Calculated properties

OsGd2O7 in Pmma | r²SCAN | max. atomic moment 6.86 μB | saturation magnetization 0.00 T | E(lowest non-FM order) − E(FM) -4 meV per magnetic atom
LiCaAs in Pnma | HSE06 | cell volume per atom 21 A^3/atom
IrFeSrNaO6 in R3 | r2SCAN+U | heat of formation -1.7 eV atom⁻¹
SnBi2Se4 in R-3m | HSE06 with spin-orbit coupling | HSE06 energy gap without minus with spin-orbit interaction 0.60 eV
ZrNiPr2O6 in P21/c | a test of r2SCAN+U's magnetic order (no splitting calculated) | mean altermagnetic spin-splitting energy calculated with the HSE06 hybrid functional 0.000 eV
PbPtYLi in F-43m | GGA-PBE | cell volume per atom 20 A^3/atom
AuRbI2 in C2/m | r2SCAN+rVV10 | theoretical electronic band gap 3.0 eV
BaYFe4O7 in P21 | r2SCAN+U | calculated density 5.16 g/cm³ | formation energy ΔE_cp relative to the most competing phases 34 meV/atom
antifluorite lithium telluride in Fm-3m | PBEsol's harmonic phonons | zero-point renormalization of the band gap at fixed lattice parameters -133 meV | electron–phonon renormalisation of the band gap at 300 K without thermal expansion -210 meV
Be5MgP4 in R3m | r²SCAN | total magnetic moment per atom 0.0 μB per atom
Be2BaSi2O7 in Fmm2 | r²SCAN | cell volume per atom 11 A^3/atom; vs experiment: Be2BaSi2O7 (Pmn21): volume 11.17 Å³/atom (diffraction)
MgAl2S4 in P-3m1 | r²SCAN | cell volume per atom 21 A^3/atom; vs experiment: MgAl2S4 (Pnma): volume 19.10 Å³/atom (diffraction)
Mn2Cd3O5 in C2/m | r2SCAN+U | calculated density 7.13 g/cm³ | formation energy ΔE_cp relative to the most competing phases 24 meV/atom
NdIr2 in Fd-3m | GGA-PBE (remark: 4f moments left out) | total magnetic moment per atom 0.0 μB per atom; vs experiment: saturation moment per atom 0.533 μB (MgCu2 type, 0 K)
CrYS3 in Pnma | r2SCAN+rVV10 | exchange splitting of the conduction band minimum 0.00 eV
Au4K5O8F in P4/m | r²SCAN | theoretical smallest valence-to-conduction band separation at the same k-point 2.20 eV
UKO3 in Pm-3m | r2SCAN+U | calculated density 6.75 g/cm³ | formation energy ΔE_cp relative to the most competing phases -66 meV/atom
V2CuNaO6 in Immm | r²SCAN | heat of formation -2.1 eV atom⁻¹
cesium lead bromide in Cmcm | a fit to the RPA's screening (on r2SCAN's bands) | inverse screening length 1.14 Å⁻¹
LaZn3As3 in P63/mmc | r²SCAN | total magnetic moment per atom 0.0 μB per atom
AlNiHf in P-62m, non-spin-polarized | GGA-PBE | calculated density 9.28 g/cm³ | cohesive energy per atom 5.51 eV atom⁻¹ | N(E_F) 0.39 per eV per atom
FeLiS2 in I222 | r²SCAN | max. atomic moment 3.31 μB | saturation magnetization 0.00 T | E(lowest non-FM order) − E(FM) -565 meV per magnetic atom
HfGa2Se4 in R3m | HSE06 | theoretical electronic band gap 0.9 eV
Be3Co4B in Im-3m | GGA-PBE | total magnetic moment per atom 0.0 μB per atom
SnCdLu2O6 in R3 | PBEsol, quasi-harmonic to first order | α_L (directional mean, 300 K, PBEsol) 6.2 ppm/°C | linear thermal expansivity α averaged from 300 K to 1000 K using the PBEsol functional 7.4 ppm/°C | average Grüneisen parameter at 300 K (PBEsol) 1.10 | PBEsol thermal pressure coefficient at 300 K 2.85 MPa/K
CoNiAc2O6 in P4/mmm | r2SCAN+U | cell volume per atom 12 A^3/atom
PdLu2N2 in I4/mmm | r²SCAN | total magnetic moment per atom 0.0 μB per atom
Co6Fe6Sc in C2/m | GGA-PBE | calculated density 7.77 g/cm³ | formation energy ΔE_cp relative to the most competing phases 72 meV/atom | cohesive energy per atom 4.96 eV atom⁻¹ | N(E_F) 0.64 per eV per atom
NaLi7F8 in Fm-3m | HSE06 | heat of formation -3.0 eV atom⁻¹
NiCe4Sb4 in Immm | r²SCAN | calculated density 6.71 g/cm³ | formation energy ΔE_cp relative to the most competing phases 35 meV/atom | cohesive energy per atom 4.64 eV atom⁻¹ | N(E_F) 0.54 per eV per atom
Ru2CaSiAs in I4mm | r2SCAN+rVV10 | calculated density 6.69 g/cm³ | formation energy ΔE_cp relative to the most competing phases 20 meV/atom | cohesive energy per atom 5.48 eV atom⁻¹ | N(E_F) 0.55 per eV per atom
AgKRb2F6 in I4/m | r²SCAN | heat of formation -2.3 eV atom⁻¹